{"compound": "tetragonal Mo₂Pt₉Cu", "space_group": "P4/mmm", "method": "DFT (r2SCAN)", "volume [Å³ per atom]": 15}
{"compound": "BaMg2V2O8", "space_group": "I41/acd", "method": "DFT (r2SCAN)", "volume [Å³ per atom]": 13, "observed": "volume 12.55 Å³/atom (diffraction)"}
{"compound": "orthorhombic Y₃GaO", "space_group": "Cmcm", "method": "DFT (r2SCAN)", "volume [Å³ per atom]": 21}
{"compound": "Mg3MnO4", "space_group": "Cmmm", "method": "r²SCAN+U", "volume [Å³ per atom]": 10}
{"compound": "trigonal Rb₃AcNp₂O₉", "space_group": "P-3m1", "method": "DFT (r2SCAN)", "volume [Å³ per atom]": 17}
{"compound": "triclinic RbSbO(OH)₄", "space_group": "P-1", "method": "DFT (r2SCAN)", "volume [Å³ per atom]": 12}
{"compound": "tetragonal HfPd₅P", "space_group": "P4/mmm", "method": "DFT (r2SCAN)", "volume [Å³ per atom]": 16}
{"compound": "monoclinic K₂BaZn₂Se₄", "space_group": "C2/m", "method": "r²SCAN+rVV10", "volume [Å³ per atom]": 30}